| crystal | space group | method | average volume per atom [Å^3/atom] | experiment |
|---|---|---|---|---|
| In3Al2P5 | R3m, rhombohedral | PET-MAD-S 1.6 (machine-learned potential) | 23.6 | - |
| AlGa3N4 | Pm-3m | CHGNet 0.3.0+D3(BJ) (machine-learned potential) | 9.3 | - |
| GaAlO3 | Cm | DFT-LDA | 9.7 | - |
| TaNbN2 | P-6, hexagonal | DFT-LDA | 11.0 | - |
| Nb2CN | Imm2, orthorhombic | SevenNet-0 (machine-learned potential) | 11.5 | - |
| Co2NiSi6 | Immm, orthorhombic | GGA-PBE | 13.0 | - |
| lithium indium diselenide (LiInSe2) | R3m, rhombohedral | GGA-PBE | 27.0 | - |
| InGaN2 | Pm, monoclinic | DFT-LDA | 13.1 | - |
| Na2Li2B2O5 | P1 | MACE-MPA-0 (machine-learned potential) | 10.7 | Na2Li2B2O5 (Cmcm): volume = 10.07 Å³/atom (296 K, diffraction) |
| hafnium titanate (HfTiO4) | P4/nbm, tetragonal | GGA-PBEsol | 10.2 | - |
| HfTi3O8 | P1, triclinic | MACE-MPA-0+D3(BJ) (machine-learned potential) | 12.2 | - |
| Cs6BiSb | P4/mmm, tetragonal | LAK | 52.1 | - |
| strontium diazenide (SrN2) | I4/mmm, tetragonal | GGA-PBE | 15.6 | - |
| In2SeS | R3m, rhombohedral | PET-MAD-S 1.6+D3(BJ) (machine-learned potential) | 27.7 | - |
| antifluorite K2PtCl6 | Fm-3m | PET-OMat-S (machine-learned potential) | 27.9 | volume = 25.00 Å³/atom (20 K, diffraction) |
| BaScO2F | P4/mmm, tetragonal | GGA-PBEsol | 14.4 | - |
| NiPtAs4 | P21/c, monoclinic | GGA-PBE | 17.6 | - |
| In6AlGaP8 | Pm, monoclinic | MACE-MPA-0 (machine-learned potential) | 25.2 | - |
| B1 lead telluride | - | CHGNet 0.3.0 (machine-learned potential) | 35.5 | volume = 33.90 Å³/atom (diffraction) |
| GeCSi6 | R3, rhombohedral | GGA-PBE | 16.4 | - |
| niobium (Nb) | - | r2SCAN+SOC | 18.0 | volume = 18.07 Å³/atom (diffraction) |
| KYS2 | R-3m | AM05 | 25.5 | volume = 25.54 Å³/atom (293 K, diffraction) |
| molybdenum dioxide (MoO2) | P63/mmc, hexagonal | PBE+D3(BJ) | 11.4 | MoO2 (P21/c): volume = 10.96 Å³/atom (diffraction) |
| zinc-blende CdTe | F-43m | SevenNet-l3i5 (machine-learned potential) | 36.4 | volume = 34.01 Å³/atom (diffraction) |